- orthorhombic Nb1 Ni3 in Pmmn: r2SCAN meta-GGA calculated density 9.25 g cm⁻³, formation energy with respect to competing phases -77 meV/atom, density of states at the Fermi level 0.63 per eV per atom
- rhombohedral Gd1 Sb1 Te3 in R3m: r2SCAN+rVV10 energy barrier for interlayer sliding 3.67 meV/Å^2, interlayer slip barrier (harder-to-shear interface if there are two) 3.67 meV/Å^2
- monoclinic Cu2 Se2 Si1 Te2 Zn1 in C2: HSE06 with spin-orbit coupling where it matters, averaged at 300 K, over all directions avg. mh* at the HSE06 level 0.54 m_e
- cubic Bi1 Cu7 O12 in Im-3: r2SCAN meta-GGA magnetic moment 0.0 μB/atom
- orthorhombic Ni4 Si4 Y3 in Immm: r2SCAN meta-GGA magnetic moment 0.0 μB/atom
- hexagonal As1 Ni2 Te2 in P63/mmc: r2SCAN+rVV10 bulk modulus B0 43 GPa
- CuAu-type In0.5Ga0.5P, substitutional vanadium impurity at the In site: r2SCAN, against HSE06's band edges donor CTL below the CB minimum 1.60 eV, energy of the defect's acceptor level (E_VBM = 0) 1.56 eV, deepest defect energy level (above the VBM or below the CBM, whichever is closer) 0.19 eV
- LaLuO2 in R-3m, (10-17) surface: r2SCAN meta-GGA surface energy per unit area 1.1 J/m2
- α-BeSO4, (1 0 0) face: r2SCAN meta-GGA NH3 adsorption energy using the regularized-restored SCAN (r²SCAN) functional -1.69 eV
- tetragonal Y2Ge2O7: r2SCAN meta-GGA E_f -2.8 eV per atom
- Mn2GeI6 in P-31m: r2SCAN+U+rVV10 bulk modulus B0 19 GPa
- orthorhombic Al2 Ge1 Mg1 N4 in Pmn21, wavelength: 589: HSE06 with independent particles, at 589 nm refractive index n at 589 nm from the HSE06 band structure (below the direct band gap) 2.06, optical birefringence at λ = 589 nm calculated from HSE06 bands (provided ħω is below the direct bandgap) 0.032
- orthorhombic Ca1 In1 Zn1 in Pnma: r2SCAN meta-GGA E_f -0.5 eV per atom
- Sc3AsN in Cmcm: r2SCAN meta-GGA surface energy of the most stable facet and termination in the N-rich limit 1.17 J/m2, WF of the most easily formed facet in its most stable termination at the nitrogen-rich chemical potential limit 3.33 eV
- orthorhombic La1 Rh3 Si2 in Imma: r2SCAN meta-GGA volume per atom 16 Å^3/atom
- monoclinic Ga3 Y5 in C2/c: r2SCAN meta-GGA volume per atom 26 Å^3/atom [experiment: Ga3 Y5 (P4/ncc): volume = 25.85 Å³/atom (diffraction)]
- trigonal Al2 Fe2 Se5 in P-3m1: r2SCAN+rVV10 (remark: the magnetic order is undecided) magnetic moment 0.0 μB/atom
- cubic Fe1 Pd7 in Fm-3m: r2SCAN meta-GGA volume per atom 15 Å^3/atom
- tetragonal Pt8 Zr1 in I4/mmm: r2SCAN meta-GGA bulk modulus B0 255 GPa
- HfGeO4 in I41/a: r2SCAN meta-GGA electronic part of the relative permittivity (εel) 4.34, wavenumber of the lowest optical phonon at the Γ point 144 cm⁻¹, wavenumber of the highest vibrational mode at the Brillouin zone center with TO–LO splitting 830 cm⁻¹
- monoclinic Mg1 Se3 Zn2 in Cc, (0 1 0) face: the study of adsorption in HSE06 (starting from r2SCAN's structures) ΔE_ads(CO) at the HSE06 level -0.40 eV
- trigonal Ir1 Pt2 in P-3m1: r2SCAN meta-GGA calculated density 21.61 g cm⁻³, formation energy with respect to competing phases 62 meV/atom, atomisation energy per atom 6.10 eV per atom, density of states at the Fermi level 1.46 per eV per atom
- LiZnGaSe3 in Cm: r2SCAN+rVV10 magnetic moment 0.0 μB/atom
- monoclinic Fe1 Ni1 O12 V4 in C2, (0 1 0) face: r2SCAN meta-GGA surface energy per unit area 0.6 J/m2
- La4Pt3Te in Cmcm, (010) surface: r2SCAN meta-GGA work function φ 3.4 eV
- cubic ordered Mg0.125Zn0.875Se in F-43m, Hf_Mg defect: the study of a defect in HSE06 (with r2SCAN's lattice and size correction) min(ET − EV, EC − ET) for the deepest defect level in HSE06 0.75 eV
- hexagonal Hf1 Si2 in P6422: r2SCAN meta-GGA bulk modulus B0 144 GPa
- AuCu3-type UGe3, (1 1 1) face: RPBE DFT (RPBE) adsorption energy for H* 0.57 eV, DFT (RPBE) adsorption energy for Cl* -1.53 eV, hydrogen adsorption energy minus chlorine adsorption energy calculated with the RPBE functional 2.10 eV
- monoclinic Ag1 Co1 Sc2 Sn2 in P21/m: r2SCAN+rVV10 (remark: the magnetic order is undecided) largest local moment 1.43 μB, magnetization 0.00 T, Fermi-level spin polarization magnitude 0.00 %, energy of the lowest non-ferromagnetic order relative to the ferromagnetic state -3 meV per magnetic atom
- Fe3Pt4Ag in P4/mmm: r2SCAN meta-GGA G-modulus 75 GPa, modulus of elasticity 200 GPa
- tetragonal P3 S1 Zr2 in P4mm, (0 0 1) face: r2SCAN meta-GGA (remark: on the P side of (001), N next to Zr, H to P) Ea(NH3* dissociation, r2SCAN) 1.47 eV, r²SCAN barrier height Eb for dissociative chemisorption of gaseous NH3 0.74 eV, r2SCAN final-state (FS) energy of NH3 split into neighbouring adsorbates 0.49 eV, DFT-r2SCAN transition-state energy for bond cleavage in NH3 0.742 eV
- sigma-phase Ta2Ir: r2SCAN meta-GGA bulk modulus B0 274 GPa